Computed values

According to r²SCAN+rVV10, the Bi3Se4 (0001) surface [R-3m, rhombohedral] has a work function Φ of 4.7 eV.
At the Eliashberg theory (on r²SCAN's linear response, with PBEsol's spin-orbit correction) level, NaAuGe [Imm2] shows a r2SCAN electronic specific heat coefficient γ, including any spin-orbit correction of 2.60 mJ/(mol K²), an anisotropic Eliashberg Tc with the r2SCAN functional (incl. SOC correction, if any) of 0.1 K, an electron-phonon coupling constant of 0.379, a r2SCAN-based isotropic Migdal–Eliashberg critical temperature corrected for spin-orbit interaction where applicable of 0.0 K, a λ⟨ω²⟩ (r2SCAN, with any SOC correction) of 73 meV² and a logarithmic average phonon frequency ω_log of 9.8 meV.
At the r2SCAN level, double perovskite Ba2CaIrO6 shows an average volume per atom of 15 Å3/atom. As measured, it has a volume of 14.63 Å³/atom (298 K, diffraction).
According to PBEsol, Ir2NbAl [Fm-3m, cubic] has a net spin moment of 0.0 μ_B/atom.
At the r2SCAN level, K2Ag2In [Immm, orthorhombic] shows an average volume per atom of 31 Å3/atom.
According to r²SCAN+rVV10, TlYSe2 [R-3m] has an incompressibility of 46 GPa.
At the G0W0 from r²SCAN level, alpha-Bi2O2(SeO3) shows a G0W0 onset of fast impact ionisation for electrons of 7.73 eV, a calculated G0W0 band gap used for the impact ionization rates of 4.67 eV, an onset energy of fast impact ionization for holes (G0W0) of 6.6 eV and a one-shot GW lifetime of electrons 15 eV above the bottom of the conduction band of 1.03 fs.
According to r2SCAN, defect chalcopyrite HgIn2Te4 has a r2SCAN electronic dielectric constant of 9.45. When HgIn2Te4 (defect stannite, I-42m) is measured, the electronic permittivity is 8.53 (single crystal, along c, 300 K, infrared reflectivity).
According to Meep, on r²SCAN with the gap of HSE06, NaCrSe2 [R-3m, rhombohedral] has an extinction ratio of the wire-grid polariser at a wavelength of 365 nm of 15.1 dB and a TM transmittance of the wire-grid polarizer at 365 nm of 71 %.
At the an independent-particle absorption spectrum (r²SCAN+rVV10, shifted to HSE06's gap) level, CdZnGe2P4 [I-4, tetragonal] (gap: HSE06, wavelength: 589, thickness: 500) shows a calculated absorption onset relative to the band gap of 0.18 eV, a RI at 589 nm of 3.71 and a birefringence Δn at 589 nm of 0.073.
At the G0W0 from r²SCAN, before the exciton level, mullite-type Bi2Ga4O9 shows a calculated fundamental gap from G0W0 without electron–hole interaction of 4.94 eV.
At the r2SCAN level, MnPd3Ge2 [Pmc21, orthorhombic] shows a calculated band gap of 0.0 eV.